Simulation summary

According to r²SCAN, LiRhPdSb in No. 129 has a square root of the Fermi-surface average of v_F² of 8.18 10⁵ m/s and a maximum-to-minimum plasma frequency ratio of 1.47.
At the revTPSS level, NbV2 in No. 227 shows a D_calc of 7.24 g cm⁻³ and a Fermi-level density of states of 1.82 per eV per atom.
At the r2SCAN+rVV10 level, NiGa2S4 in No. 164 shows a magnetic moment of 0.00 μB/atom.
According to r2SCAN+U, harmonic, zircon-type YVO4 (element: V) has a one-dimensional root-mean-square displacement of vanadium at 298 K from r2SCAN+U of 0.067 angstrom.
According to r2SCAN+rVV10, W3O6(P2O7) in No. 189 has a mean atomic volume of 14.0 Å³/atom. When W3O6(P2O7) (Pnma) is measured, the volume is 13.77 Å³/atom (diffraction).
At the Boltzmann equation in the hybrid HSE06, with Si's mass set to 72.6 level, AgGaSi2AsP3 in No. 1 (temperature: 300, grain: 50, mass of: Si, mass: 72.6) shows an off-diagonal share of the phonon thermal conductivity at 300 K in an HSE06 BTE calculation with the mass of one atomic species changed of 0.31 %, a proportion of heat-carrying phonon scattering due to 4-phonon interactions at 300 K (Peierls-Boltzmann equation, HSE06 hybrid functional, one element assigned a different mass) of 8.0 %, a MFP above which phonons carry half of the heat at 300 K (HSE06 Boltzmann transport, mass of one element altered) of 343.3 nm, a HSE06 phonon BTE thermal conductivity in the a direction at 300 K with a modified mass for one atomic species of 17.24 W/(m K), a lattice thermal conductivity along the b axis at 300 K from the Boltzmann transport equation in HSE06 with the atomic mass of one element changed of 16.93 W/(m K) and a lattice thermal conductivity along the c axis at 300 K (BTE, HSE06) with the atomic mass of one element altered of 16.23 W/(m K).
At the r2SCAN+U+rVV10 level, AlWO4 in C2/m shows a D_calc of 7.72 g cm⁻³ and an E_compound − E_competing phases of -30 meV atom⁻¹. Experimentally, AlWO4 (C2/m) has a density of 7.69 g/cm³ (single crystal).
According to GGA-PBEsol, Sc5Hf2N7 in No. 71 has a B0 of 234 GPa.
At the AMSET without the carriers' screening of phonons (r2SCAN's bands fitted to HSE06's, with spin-orbit coupling) level, AuSbTe in No. 15 (temperature: 300, bands: hse06, carriers: holes, doping: 19) shows an intrinsic hole–polar-phonon scattering rate at 300 K of 4.8 per ps and a thermoelectric power from AMSET for 10¹⁹ holes/cm³ at 300 K of 354 uV/K.
According to r²SCAN, Ca4MgAl10C10 in No. 12 has a B0 of 134 GPa.
At the r2SCAN+U level, Bi2FeInO6 in No. 14 shows a max. atomic moment of 4.01 μ_B, a volume magnetization μ0M of 0.00 T and an E(lowest non-FM order) − E(FM) of -15.1 meV per magnetic atom.
According to a learned potential, harmonic, on a structure that the potential relaxed and DFT didn't, SeO2 in No. 19 has a minimum optical mode frequency at Γ from a machine-learning force field (MLFF, imaginary modes negative) of 48 1/cm, a MLIP highest zone-center phonon frequency without the non-analytical correction of 993 1/cm, a phonon ω_min over cell-doubling q (ML potential, < 0 if imaginary) of 34 1/cm, a most negative phonon frequency (MLIP, 0 if no imaginary modes) of 0 1/cm, an upper limit of the phonon spectrum predicted by an ML potential of 1007 1/cm and a ⟨ωph⟩ (ML potential) of 372 1/cm.